Computed values

compound	symmetry	case	method	remark	result	measured
HgMgS2	Cm	-	DFT (PBEsol)	doubtful: it includes the strain energy of another functional's geometry	formation energy -0.8 eV/atom	-
Al3Ga4InSb8	R3m	-1.2% (10-10) biaxial strain	PBE+D4	doubtful: the gap is so narrow that the bands may be crossed or inverted	computed smallest direct gap 0.036 eV	-
VTa3O10	Pm	at 5 gigapascals	DFT (PBE)	-	computed band gap 1.5 eV	-
CrOBr	-	two-dimensional (2D) nanosheet	HSEsol	doubtful: the step to a band edge, which was taken from another method's bands, may not hold here	computed band gap 2.8 eV	-
Ag6MnO5	Cmcm	-	PBE+U	-	lattice constant a 10.71 Å; lattice constant b 6.140 Å; lattice constant c 10.59 Å	-
NdLaO3	P3m1	biaxially strained by +1% in the (0001) plane, cell otherwise fixed	DFT (PBE)	-	computed band gap 0.6 eV	-
ordered Sn0.125Si0.875	Cm	-	PBE0@PBE	-	computed smallest direct gap 1.575 eV	-
YSc2N3	I4/mmm	+0.8% biaxial strain in the (001) plane	LAK	-	energy relative to the unstrained cell 1.810 meV/atom; mean in-plane stress, positive in tension 3.040 GPa	-
NbAs	I4_1md	in the NbP lattice	DFT (PBEsol)	-	elastic constant C44 97.49 GPa; Poisson's ratio (Hill average) 0.321; longitudinal speed of sound in a polycrystal 6.821 km/s; transverse speed of sound in a polycrystal 3.506 km/s; elastic Debye temperature 468.4 K	unstrained NbAs (Weyl semimetal phase, I41md): Debye temperature = 450 K (single crystal, calorimetric, thermal relaxation calorimetry)
ZnHgMgTe3	P3m1	-	DFT (PBEsol)	-	formation energy -0.3 eV/atom	-
H12CrAs4Cl2I	C2/m	-	PET-OMat-S (machine-learned potential)	doubtful: it relaxed to a cell whose proportions differ from the given one's by over 8%	shear modulus (Hill average) 1.76 GPa; Young's modulus (Hill average) 4.80 GPa; Poisson's ratio (Hill average) 0.365; longitudinal speed of sound in a polycrystal 1.955 km/s; transverse speed of sound in a polycrystal 0.901 km/s; elastic Debye temperature 108.7 K	-
Hg2CdMg2Te5	I-4m2	-	DFT-LDA	-	electron effective mass 0.06 m_e	-
Ti2PbSrO6	Pmm2	-	DFT (PBEsol)	doubtful	hole mass (harmonic mean over directions) 1.432 m_e	-
LiF	F-43m	at 6 gigapascals	DFT (PBEsol)	-	enthalpy relative to the rocksalt structure 101.4 meV/atom	-
Zn2PCl	P-6m2	-	r2SCAN+D3(BJ)	-	volume 20 Å³/atom	-
TaBiPb2O6	Pmm2	-	rVV10	-	formation energy -1.9 eV/atom	-